Q: What does transition-state theory on r²SCAN+rVV10 give for the reaction Si-H* + Hf(NEtMe)4 → Si-NEtMe* + HfH(NEtMe)3 (ligand's swap with surface hydrogen) on H-passivated Si(100)-(2×1), each dimer atom bonded to one H (1.18 nm² cell) (remark: not checked against measurements; crowded by its periodic images; the products lie above the transition state)?
A: The log10 of the surface reaction rate constant in s⁻¹, starting from the adsorbed state, at 100 °C is -0.1, the log10 of the surface reaction rate constant in s⁻¹, starting from the adsorbed state, at 200 °C is 2.6, the log10 of the surface reaction rate constant in s⁻¹, starting from the adsorbed state, at 300 °C is 4.4 and the log10 of the surface reaction rate constant in s⁻¹, starting from the adsorbed state, at 400 °C is 5.6.

Q: What does r²SCAN-D4//ωB97X-D3(BJ) give for the gas-phase dissociation 2-C5F8 → CF3CFCCCF3 + F (parent molecule: octafluoro-2-pentyne) (remark: not checked against measurements)?
A: The BDE at 0 K is 4.16 eV.

Task: estimate the HSE06 on r²SCAN geometries result for an O atom (bonded to 4 Ga; to 3 Ga without the defect; 3.50 Å from the defect) at an O vacancy holding one H (charge -1; as H on metal; the missing O was bonded to 3 Ga; nearest metals Ga at 1.6 Å, In at 1.8 Å, Ga at 2.1 Å, Ga at 3.1 Å and Ga at 3.4 Å) in amorphous In-Ga oxide (In:Ga = 1:5) (remark: such values missed their lab check; a learned potential made the glass; metals trap two of the electrons, and in HSE06 such forms are almost never as stable as charge +1).
Answer: C_Q(¹⁷O) 2.64 MHz

Q: What does harmonic transition-state theory on r²SCAN+rVV10//rev-vdW-DF2 give for dissociation of adsorbed CH3CH2C into CH3CHC* and H* on Si-terminated t-MoSi2(112) (tetragonal) (remark: the same calculation in rev-vdW-DF2 missed its lab check on barriers)?
A: The log10 of the forward rate coefficient in s⁻¹ at 200 °C is 1.5, the log10 of the forward rate coefficient in s⁻¹ at 300 °C is 3.5 and the log10 of the forward rate coefficient in s⁻¹ at 400 °C is 5.0.

Task: estimate the r²SCAN+rVV10 result for the reaction SiH4(g) → SiH3* + H* (dissociative adsorption; SiH3 goes to the P atom and H to the In atom) at two top atoms that surface each other across a trough (bare In and bare P) on InP(110) (clean surface) (1.47 nm² cell).
Answer: ZPE(TS) − ZPE(adsorbed reactants) -0.02 eV, ZPE contribution to the barrier height measured from the separated reactants 0.01 eV, ZPE correction to E_ads (before reaction) 0.03 eV and zero-point correction to the reaction energy (from the separated reactants to the product) 0.01 eV

Task: estimate the HISS result for interstitial O in amorphous InGaZnO4 of low density (5.24 g/cm³) (at a site where it rests at charge 0 as a peroxide ion, with O bonded to Ga at 1.86 Å, In at 2.18 Å, and O bonded to Zn at 2.02 Å, In at 2.18 Å, Fermi level at the conduction band minimum, against ½O2) (remark: a learned potential made the glass; not checked against measurements, and a related check on crystals missed; a single hole may be bound too weakly; one site in one model).
Answer: ΔEf (charge -1) -0.12 eV

Q: What does harmonic transition-state theory on r²SCAN+rVV10//rev-vdW-DF2 give for the reaction Al(N(CH3)2)3* + TiBr4* → Al(N(CH3)2)3Br* + TiBr3* on Al-terminated Al3Ti(110) (remark: the same calculation in rev-vdW-DF2 missed its lab check on barriers; may include the slab's own magnetism; the program warned about an electronic state)?
A: The log10 of the forward reaction rate per site in s⁻¹ at unit coverages and 200 °C is 0.3, the log10 of the forward reaction rate per site in s⁻¹ at unit coverages and 300 °C is 2.5, the log10 of the forward reaction rate per site in s⁻¹ at unit coverages and 400 °C is 4.2 and the log10 of the backward rate constant in site⁻¹ s⁻¹ at 300 °C and unit coverages is 7.1.

Q: What does r²SCAN with semicore states give for a Ga atom (bonded to 4 O at 1.81 to 1.88 Å) in amorphous In-Ga oxide (In:Ga = 3:1) (defect-free, quenched sample 3) (remark: such values missed their lab check; a learned potential made the glass)?
A: The ⁷¹Ga NMR quadrupolar coupling parameter C_Q is 21.5 MHz.

Task: estimate the scalar-relativistic r²SCAN result for an isolated pair of neutral Se and Au atoms (lowest electronic state found, spin-unrestricted) (remark: spin-contaminated, so the true ground state's may differ).
Answer: twice the total spin projection (2S_z) at 0.35 Å 1

Task: estimate the transition-state theory on r²SCAN+rVV10 result for the reaction O-H* + PH2(tBu) → O-PH2* + isobutane (PH2(tBu) = (tert-butyl)phosphine) on amorphous Al2O3 with 7.2 OH per nm² (1.11 nm² cell, gas at 10 Pa) (remark: this method missed its lab check on sticking probabilities; one patch of a glass that a learned potential made; other bonds change too; the slab has a lower form; with estimated vibrations).
Answer: log10 of the pre-exponential factor for the reaction from the adsorbed state in s⁻¹ at 250 °C 13.1 and common logarithm of the forward reaction rate coefficient (per second, from the adsorbed state) at 250 °C -14.5

Task: estimate the r²SCAN+rVV10 result for one NH3 molecule in amorphous SiOCN containing 11 atomic percent hydrogen (modeled as Si40O40N18C10H14) (at one cell's lowest site, centred 1.99 Å from the nearest atom of the undisturbed glass, closest contact N to H 1.87 Å, at rest) (remark: the glass is a bond-switching model).
Answer: sum of the net Bader charges of the molecule's atoms 0.04 e, max. bond length (molecule) 1.021 Å, Δr_max of the host atoms 0.17 Å and ΔE_strain of the amorphous host 0.06 eV

Q: What does ωB97M-V/SMD//B3LYP-D4 give for the reaction of aqueous HCl with Ga(OH)2(H2O)-OIn(OH)2(H2O) (a model cluster for oxides of In, Ga, Zn or Sn, including IGZO and ITO) that breaks the Ga-O bond (3 further explicit waters, etchant at 1 mol/L, its parts already together, a path on which the metal first binds the new group) (remark: this method missed its lab check; includes the metal's uptake of water; the metal may hold too few waters; forms with a further bridge, which can be much lower, were left out)?
A: The free energy of the pre-reaction complex with respect to the isolated reactants at 25 °C is -95.2 kJ/mol, the G_rel of the intermediate after coordination of a new non-water ligand to the metal and before bond cleavage (25 °C, reference: separated reactants) is -80.1 kJ/mol and the Gibbs free energy of the product complex relative to the separated reactants at 25 °C is -61.8 kJ/mol.

Task: estimate the GGA-PBEsol result for tetragonal (P42/nmc) Hf0.75Zr0.25O2 with Al on 12.5% of the cation sites and compensating vacancies on 3.12% of the O sites (stress-free, one quasi-random Hf21Zr7Al4O62 cell) (remark: the same calculation in r2SCAN+rVV10 missed its lab check; the tetragonal cell is distorted, and is tetragonal only on average).
Answer: average low-frequency dielectric constant at constant strain 30.8, ε_min^S (static, smallest principal value) 19.6, intermediate principal static dielectric constant at constant strain 28.1 and ε_max^S (static, largest principal value) 44.7

Q: What does transition-state theory with Eckart tunneling on ωB97M-V//ωB97X-D3(BJ) give for the gas-phase protolysis Rh(CH2CHCHCH2)Cp + HCOOH → Rh(CH2CHCHCH2)(HCOO) + CpH (remark: this method missed its lab check on rates)?
A: The log10(k∞/cm³ molecule⁻¹ s⁻¹) at 100 °C is -31.0, the log10(k∞/cm³ molecule⁻¹ s⁻¹) at 200 °C is -27.6, the log10(k∞/cm³ molecule⁻¹ s⁻¹) at 300 °C is -25.4 and the log10(k∞/cm³ molecule⁻¹ s⁻¹) at 400 °C is -23.7.

Q: What does HSE give for the oxygen vacancy complexed with fluorine in the vicinity of the interface of amorphous Al2O3 with bixbyite-type In2O3(001) (7.3 Å into the bixbyite In2O3 from interface 1) (remark: one site in one model; not checked against measurements)?
A: The reaction energy of defect passivation against F2 molecules, with EF half the band gap below the conduction band edge of bixbyite-structured In2O3 (negative for an exothermic reaction) is -3.61 eV and the passivation reaction energy (negative if exothermic) from HF, releasing 1/2 H2 (Fermi level at mid-gap of bixbyite In2O3) is -0.71 eV.

Q: What does GGA-PBEsol give for off-center Cl on the Al site in cubic zirconium trialuminide (Pm-3m, no. 221) (remark: not checked against measurements)?
A: The relative formation energy of Cl (most stable site = 0) under extreme Al-rich conditions, at which a native defect forms at no energy cost is 1.59 eV, the relative formation energy of Cl (most stable site = 0) under extreme Zr-rich conditions, at which a native defect forms at no energy cost is 0.00 eV and the formation energy relative to the most stable Cl site, at the midpoint of the chemical potential range is 0.69 eV.

Q: What does B2GP-PLYP-D3(BJ)//ωB97X-D3(BJ) give for gaseous GaCp (name: (cyclopentadienyl)gallium) (remark: not checked against measurements)?
A: The vertical ionization potential is 8.86 eV and the adiabatic IP is 8.17 eV.

Task: estimate the B3LYP-D4/C-PCM result for Ge-Si bond oxidation in an aqueous medium with HO2⁻ as the oxidant (SiGe represented by a GeH(GeH3)2-SiH3 cluster) (3 further explicit waters, etchant at 1 mol/L, multistep oxidation) (remark: this method missed its lab check; ωB97M-V's barriers for Ge and SiGe are far above those from measured etch rates).
Answer: Gibbs energy change at 25 °C on going from the structure at the foot of the ωB97M-V barrier to the one at its top 49.7 kJ/mol

Q: What does optB88-vdW//r²SCAN+rVV10 give for the reaction [C6H17N2Si]* + RuCp2 → C5H5* + [C6H17N2Si]Ru(C5H5)* (RuCp2 = bis(cyclopentadienyl)ruthenium) at a full inhibitor layer of bis(dimethylamino)dimethylsilane (bound by SiMe2(NMe2)2 → SiC6H17N2* + ½ H2; 1.9 per nm²) on bare Ru(0001) surface (1.57 nm² cell) (remark: not checked against measurements; an unconfirmed saddle)?
A: The saddle-point energy relative to the isolated reactants is 1.57 eV and the Ea from the adsorbed state is 2.45 eV.

Q: What does r²SCAN give for an O atom (bonded to 2 In and 2 Zn; to 1 In and 2 Zn without the defect; 2.69 Å from the defect) at interstitial H (charge -1; as H on metal; nearest metals In at 1.8 Å, Zn at 2.3 Å, Zn at 2.7 Å, Zn at 2.9 Å and Zn at 3.0 Å) in a-InZnO (In:Zn = 1:1) (remark: not checked against measurements; a learned potential made the glass; usually not the lowest form at this charge; includes a lasting rearrangement of the glass; without the cell's charged background, about 0.2 eV higher per unit of positive charge; with the core hole its sign may differ)?
A: The initial-state O 1s binding energy relative to the average for oxygen in the defect-free film is -0.42 eV and the initial-state chemical shift of the O 1s XPS binding energy from the same atom's defect-free value is 0.08 eV.

Task: estimate the HSE06 on r²SCAN+rVV10 geometries result for rock salt ZnO with Ca on 25% of the cation sites (stress-free, one quasi-random Zn36Ca12O48 cell) (remark: this method missed its lab check).
Answer: calculated band gap Eg (counting any defect levels) 3.40 eV

Task: estimate the HSE06+rVV10 on r²SCAN+rVV10 geometries result for one W atom on free-standing graphene with a divacancy whose 4 rim atoms are replaced by N and O in turn (remark: not checked against measurements; assumes that the spin changes freely; leaving the opening costs more; a lower state that displaces an atom of the sheet isn't counted).
Answer: activation energy for penetration of the sheet from its lowest-energy site 2.67 eV

Q: What does LDA give for anatase-phase TiO2 with 1 Be substituted for Ti and 2 H inserted interstitially in a cell of 16 formula units (lowest arrangement found, stress-free) (remark: the same calculation in r2SCAN+rVV10 missed its lab check; the rutile cell is partly reconstructed; the rutile cell can't hold a distortion that may lower it; these methods wrongly put other TiO2 phases below rutile)?
A: The energy relative to rutile is 2.2 meV per formula unit.

Task: estimate the HSE result for ZnS in the wurtzite structure (stress-free, single domain) (remark: not checked against measurements).
Answer: elastic constant C11 123 GPa, elastic constant C12 56 GPa, elastic constant C13 43 GPa, elastic constant C33 143 GPa and elastic constant C44 29 GPa

Task: estimate the PBE0-D3(BJ) on r²SCAN+rVV10 geometries result for the reaction Si-N + HF → Si-F + H-N of one molecule with one Si-N bond in amorphous Si52N56H16 (a model of Si-rich SiN:H at 13 at.% H concentration) (at one 1.79 Å bond picked for a low product, with the attacked Si bonded to 3 N and 1 Si, and the leaving N to 3 Si at angles of 111° and 128° to the bond) (remark: barely checked against measurements; the glass is a bond-switching model; probably about 0.2 eV too low, to judge by coupled cluster on molecules; the highest of 2 saddles).
Answer: ΔE‡ (relative to the separated gas molecule and glass) 0.25 eV and reaction barrier measured from the molecule's most stable state beside the bond 0.44 eV

Task: estimate the HSE06 (partly with r²SCAN force constants) + T-matrix and Boltzmann transport result for N on Sb's site in AlSb (F-43m) (neutral, 1e20 defects/cm³) (remark: the same calculation in r2SCAN missed its lab check).
Answer: ⟨τph-def⁻¹⟩ at 0.5 THz (IFC perturbation only) 0.011 ns⁻¹, ⟨τph-def⁻¹⟩ at 1 THz (IFC perturbation only) 0.44 ns⁻¹, ⟨τph-def⁻¹⟩ at 1.5 THz (IFC perturbation only) 5.7 ns⁻¹, ⟨τph-def⁻¹⟩ at 2 THz (IFC perturbation only) 33 ns⁻¹ and ⟨τph-def⁻¹⟩ at 3 THz (IFC perturbation only) 120 ns⁻¹

Q: What does RPBE on r²SCAN geometries give for Cu dissolved in tetragonal tungsten disilicide (I4/mmm, no. 139) (rich limits set by the pure elements or spontaneous vacancies, ignoring other compounds) (remark: not checked against measurements; may not be converged with the cell's size; this route is in doubt)?
A: The equilibrium activation energy for diffusion by the interstitial mechanism, relative to its most stable site (W-rich limit) is 5.85 eV and the equilibrium activation energy for diffusion by the interstitial mechanism, relative to its most stable site (Si-rich limit) is 5.40 eV.

Task: estimate the rev-vdW-DF2 result for dimethylaluminium chloride adsorbed on adsorbate-free Cu(111) (coverage 1.14 per nm², intact).
Answer: minimum Cl-Cu distance between adsorbate Cl and surface Cu 2.41 Å

Q: What does r²SCAN give for tetragonal Zr9Ni11 (I4/m, no. 87)?
A: The cell length a is 9.934 Å and the unit-cell edge length c is 6.431 Å.
In the lab, Zr9Ni11 (I4/m) shows a = 9.881, c = 6.613 Å (polycrystal, powder XRD).

Task: estimate the rev-vdW-DF2 result for HCOO/Rh(211).
Answer: net Bader charge of the adsorbate -0.53 e, ΔΦ_ads at an area of 1.07 nm² per adsorbate -0.14 eV and highest adsorbate normal-mode frequency (harmonic approximation) 2951 cm^-1

Q: What does r²SCAN give for t-ZrO2:Al (P42/nmc) with 6.25% Al on the cation sublattice and 1.56% charge-compensating V_O on the O sublattice (clamped to the polar phase's (111) plane at +1% biaxial strain, in its own lowest orientation, one quasi-random Zr30Al2O63 cell) (remark: not checked against measurements; the tetragonal cell is distorted, and is tetragonal only on average)?
A: The mean electronic dielectric constant is 4.92.

Task: estimate the GGA-PBEsol result for ZrO2 in the monoclinic P21/c phase (clamped to the polar phase's (001) plane at -1% biaxial strain, in its own lowest orientation) (remark: not checked against measurements).
Answer: average low-frequency dielectric constant at constant strain 20.1, static relative permittivity perpendicular to the film plane, strain held fixed, long axis along the normal and twofold axis lying in the plane 16.7, mean electronic dielectric constant 5.34, ε_min^S (static, smallest principal value) 16.4, intermediate principal static dielectric constant at constant strain 21.3 and ε_max^S (static, largest principal value) 22.5